With HSE, we obtain for chalcopyrite MgSiAs2 (I-42d) a computed minimum direct energy gap of 1.78 eV and a computed electronic band gap Eg with SOC included of 1.73 eV. In the lab, it shows an optical gap of 1.83 eV (at an unstated temperature) and a band gap of 1.83 eV.